Q: What does SevenNet-l3i5 (machine-learned potential) give for W2VC2Si (Cm, No. 8)?
A: The G_VRH is 70.05 GPa, the Young's modulus (Voigt–Reuss–Hill average) is 187.3 GPa, the ν_H is 0.337, the polycrystalline longitudinal elastic wave velocity v_l is 5.016 km s⁻¹, the transverse elastic wave velocity in the polycrystal is 2.486 km s⁻¹ and the θ_D from the mean sound velocity is 368.1 K.

Q: What does PET-OMAD-S (machine-learned potential) give for β-Y2Si2O7 (C2/m)?
A: The G_VRH is 59.31 GPa, the Young's modulus (Voigt–Reuss–Hill average) is 156.0 GPa, the ν_H is 0.315, the polycrystalline longitudinal elastic wave velocity v_l is 7.380 km s⁻¹, the transverse elastic wave velocity in the polycrystal is 3.835 km s⁻¹ and the θ_D from the mean sound velocity is 544.1 K.
Experiment gives it a shear modulus of 65 GPa, a Young's modulus of 170 GPa and a Poisson's ratio of 0.32.

Task: estimate the PBEsol result for KAs4O6Br (P6/mmm, No. 191).
Answer: G_VRH 15.51 GPa, Young's modulus (Voigt–Reuss–Hill average) 41.15 GPa, second-order elastic constant C11 144.5 GPa, second-order elastic constant C12 56.11 GPa and second-order elastic constant C13 7.77 GPa

Task: estimate the SevenNet-l3i5 (machine-learned potential) result for NaCuSe (P-6m2).
Answer: G_VRH 14.29 GPa, Young's modulus (Voigt–Reuss–Hill average) 38.37 GPa, second-order elastic constant C11 124.3 GPa, second-order elastic constant C12 72.95 GPa, second-order elastic constant C13 10.82 GPa and second-order elastic constant C33 33.30 GPa